Simulation summary

Within PBE+D3(BJ), In₂TeSe (#160) (external pressure of 8 GPa) is found to have an atomic volume of 26.8 Å³ per atom.
Within r2SCAN, Ni₂Ge (#194) (external pressure of 10 GPa) is found to have an atomic volume of 11.0 Å³ per atom.
Within Tersoff (force field), Ge₃Si (#187) (-1.5% axial strain in the [0001] direction) is found to have an atomic volume of 21.7 Å³ per atom.
Within PBE+D3, Zn3SeTe2 (Cmc21) is found to have an atomic volume of 27.2 Å³ per atom.
Al₂CuRu (#123) ((100) in-plane biaxial strain of -2%) was studied in PBE, where its atomic volume equals 13.2 Å³ per atom.
CuAu-ordered Ga2SbAs (P-4m2) (at 4 GPa) was studied in PBEsol, where its atomic volume equals 24.1 Å³ per atom.
Within PBEsol, SiC₃ (#44) (+1% axial strain in the [100] direction) is found to have an atomic volume of 8.1 Å³ per atom.
TaBaPO₂ (#123) was studied in PBEsol, where its atomic volume equals 16.9 Å³ per atom.
Within PBE, VCrO₄ (#65) (-3% axial strain in the [001] direction) is found to have an atomic volume of 9.7 Å³ per atom. In experiments on unstrained VCrO4 (Cmcm), the volume is 11.38 Å³/atom (diffraction).
MnNa₂N₂ (#164) was studied in SevenNet-l3i5 (machine-learned potential), where its atomic volume equals 14.3 Å³ per atom.
TaNbC2 (P-6) was studied in PBE, where its atomic volume equals 12.2 Å³ per atom.
InN ((10-10) in-plane biaxial strain of -0.75%) was studied in GFN1-xTB (tight binding), where its atomic volume equals 17.3 Å³ per atom. In experiments on unstrained InN (P63mc), the volume is 15.39 Å³/atom (diffraction).
Within PBE, SnO2 (P63/mmc) is found to have an atomic volume of 29.5 Å³ per atom. Measurements on SnO2 (P42/mnm) find a volume of 11.92 Å³/atom (diffraction).
Within SevenNet-l3i5 (machine-learned potential), ScNbMo2Fe2 (Imm2) (-0.5% uniaxial strain along [010]) is found to have an atomic volume of 15.6 Å³ per atom.
Within AM05, Li2BiNbO6 (Amm2) is found to have an atomic volume of 15.4 Å³ per atom.
Within PW91, hcp Ir (#194) is found to have an atomic volume of 14.6 Å³ per atom. Experimentally, Ir (Fm-3m) has a volume of 14.15 Å³/atom (diffraction).